Formula	Space group	System	observed	Functional	Remark	Result
orthorhombic Mo5WAl8	Amm2, #38	-	-	PET-MAD-S 1.6 (machine-learned potential)	doubtful: the cell and its end members may not have kept one structure	energy of mixing from W3Al4 and Mo3Al4 in the I4/mmm structure -8.912 meV/atom
Ga5P4Sb	I-4	-	-	LDA	-	mean electron effective mass 0.07 electron masses
tetragonal RhPd8 (110) surface	I4/mmm, #139	film thickness 5.8 Å	-	r2SCAN+SOC	doubtful	density of states within about 0.2 eV of the Fermi level 2.019 states/eV per atom
orthorhombic Y3GeC (100) surface	Cmcm, #63	film thickness 5.5 Å	-	PBEsol	doubtful: the cells may differ in a second way, such as a distortion that only some of them made, so their differences needn't come from the stated change	surface energy 1.43 J/m²
orthorhombic CaRhBi (010) surface	Pnma, #62	film thickness 4.7 Å	-	PBEsol	-	surface energy 0.69 J/m²
orthorhombic MoReSe4	Pmmn, #59	ultrathin sheet, 1 monolayer	-	r2SCAN+D3(BJ)	-	cleavage energy 0.48 J/m²
Zr3N2	R-3c	-	-	HSE06	doubtful: it includes the strain energy of another functional's geometry	formation energy -1.56 eV per atom
monoclinic InGaS3	Cc, #9	-	InGaS3 (P61): band gap 2.73 eV (imaging spectroscopic ellipsometry)	WC	-	computed band gap 1.27 eV
hexagonal Ta4AuC2As (11-20) surface	P-6m2, #187	film thickness 8.1 Å	-	HSE06	-	work function 4.15 eV
LaPd2F8	C2/m	Ag substituting for Pd, 1 in 6	-	r2SCAN+rVV10	-	substitution energy 0.91 eV
MgLaNi2Ga2	P-3m1	neutral Ga vacancy, 24-atom cell	-	r²SCAN	-	density of states within about 0.4 eV of the Fermi level 0.609 states/eV per atom
rhombohedral La2Zr3Zn2 (11-20) surface	R3m, #160	film thickness 7.6 Å	-	r2SCAN+SOC	doubtful: it includes the strain energy of another functional's geometry	surface energy 1.21 J/m²
rhombohedral Fe2CoNi2 (0001) surface	R-3m, #166	film thickness 10.1 Å	-	PBEsol	-	net magnetic moment 1.58 μB per atom
hexagonal Pt3In2	P6_3/mmc, #194	gallium at the indium position (site 2 of 3), 1 out of 16	-	r2SCAN+SOC	doubtful: it includes the strain energy of another functional's geometry	substitution energy -0.04 eV
orthorhombic CaIn2Te4	Cccm, #66	bismuth at the tellurium position (site 2 of 2), 1 out of 16	-	r²SCAN	-	substitution energy 1.67 eV
chalcopyrite CuBS2	-	aluminum at the boron position, 1 out of 10	-	HSE06	doubtful: it includes the strain energy of another functional's geometry	substitution energy -1.62 eV
monoclinic TaV2SnS8	P2/m, #10	gallium at the vanadium position (site 2 of 2), 1 out of 4	-	LDA	doubtful: it includes the strain energy of another functional's geometry	substitution energy 1.45 eV
hexagonal Pt3Pd (0001) surface	P6_3/mmc, #194	film thickness 7.0 Å	-	PBEsol	-	computed band gap 0.00 eV
monoclinic Ca6Si2O	P2_1/c, #14	hafnium at the calcium position (site 1 of 3), 1 out of 24	-	r2SCAN+D3(BJ)-ATM	doubtful: it includes the strain energy of another functional's geometry	substitution energy 1.91 eV
YIrPtSi2	P4/nmm	(100) surface, 10.2 Å film	-	PBEsol	-	work function 4.45 eV
cubic TiNbMnRu (110) surface	F-43m, #216	film thickness 8.6 Å	-	LDA	-	work function 4.75 eV
tetragonal Ba2MgGa7	P-4m2, #115	lanthanum at the barium position, 25% La-doped	-	r²SCAN	doubtful	density of states within about 0.4 eV of the Fermi level 0.288 states/eV per atom
orthorhombic Ti5Ir6Zn (001) surface	Immm, #71	film thickness 6.2 Å	-	PET-OMat-S (machine-learned potential)	-	surface energy 2.35 J/m²
Zr2FeIn	-	(110) slab, around 9 Å in thickness, indices relative to the ordered structure's axes, outermost In exchanged for Ga	-	BEEF-vdW	-	density of states within about 0.2 eV of the Fermi level 0.747 states/eV per atom
trigonal HfNi3Zn2	P-3m1, #164	-	-	BLYP	-	density of states within about 0.4 eV of the Fermi level 0.607 states/eV per atom
orthorhombic MgScAlO4	Imma, #74	neutral interstitial fluorine atom, 28-atom supercell	-	TM	-	net spin moment of the cell 1 μB; largest spin moment on one atom 0.414 μB
monoclinic Mg8YAg4	C2/m, #12	zinc at the magnesium position (12-fold site), 1 out of 16	-	r²SCAN	-	lattice constant a 11.17 Å; lattice constant b 9.677 Å; lattice constant c 5.606 Å; mean distance from the doped site to its 12 nearest neighbours 2.996 Å; change in volume per atom -1.594 %
triclinic NbMo3Se7Te	P1, #1	aluminum at the molybdenum position (next to 5 Se and 1 Te), 1 out of 6	-	rev-vdW-DF2	doubtful: it includes the strain energy of another functional's geometry	substitution energy 2.01 eV
monoclinic La2Pd2Au3 (001) surface	C2/m, #12	film thickness 6.7 Å	-	HSEsol	-	computed band gap 0.00 eV
trigonal VPt2S6	P-3m1, #164	antimony at the vanadium position, 1 out of 4	-	r2SCAN+rVV10	-	lattice constant a 3.520 Å; lattice constant c 16.00 Å; mean distance from the doped site to its 6 nearest neighbours 2.517 Å; change in volume per atom 3.032 %
PdAu2Al6	Immm	(001) surface, 12.6 Å film	-	HSEsol+SOC	doubtful: it includes the strain energy of another functional's geometry	surface energy 1.39 J/m²
columbite TiO2	-	manganese at the titanium position, 1 out of 8	-	r²SCAN	-	substitution energy 4.20 eV